{"compound": "Al₄PAs₃", "space_group": "Pmm2", "system": "+3% biaxial strain in the (001) plane", "method": "GFN1-xTB (tight binding)", "volume per atom [A^3/atom]": 22}
{"compound": "In₂NP", "space_group": "Pmc2₁", "system": "+2% uniaxial strain along [100]", "method": "SevenNet-l3i5+D3(BJ) (machine-learned potential)", "volume per atom [A^3/atom]": 20}
{"compound": "TiTaRu₂", "space_group": "P4/mmm", "method": "PET-OMat-S (machine-learned potential)", "volume per atom [A^3/atom]": 15}
{"compound": "Rh₂Al₅", "space_group": "P6₃/mmc", "system": "+1% biaxial strain in the (10-10) plane", "method": "PET-MAD-S 1.6 (machine-learned potential)", "volume per atom [A^3/atom]": 15}
{"compound": "PbZrO₃", "space_group": "Amm2", "system": "-3% biaxial strain in the (100) plane", "method": "RPBE", "volume per atom [A^3/atom]": 15, "experiment": "unstrained PbZrO3 (Amm2): volume 14.36 Å³/atom (diffraction)"}
{"compound": "2H-MoTe₂", "system": "-1% biaxial strain in the (0001) plane", "method": "DFT-LDA", "volume per atom [A^3/atom]": 24, "experiment": "unstrained MoTe2 (P63/mmc): volume 24.96 Å³/atom (diffraction)"}
{"compound": "SnSi3C4", "space_group": "P3m1", "system": "+1% biaxial strain in the (0001) plane", "method": "DFT (PBEsol)", "volume per atom [A^3/atom]": 12}
{"compound": "W₂MoSi₆", "space_group": "C2/m", "method": "DFT (PBEsol)", "volume per atom [A^3/atom]": 13}
{"compound": "B6N5As", "space_group": "Cm", "method": "rev-vdW-DF2", "volume per atom [A^3/atom]": 11}
{"compound": "CaLa₂TiO₆", "space_group": "P2₁/c", "system": "+1.5% uniaxial strain along [010]", "method": "DFT (PBEsol)", "volume per atom [A^3/atom]": 13}
{"compound": "Ca3SnSe4", "space_group": "Pmmm", "method": "MACE-MPA-0 (machine-learned potential)", "volume per atom [A^3/atom]": 27}
{"compound": "RbAgVF₆", "space_group": "Imma", "method": "PBE+U", "volume per atom [A^3/atom]": 17}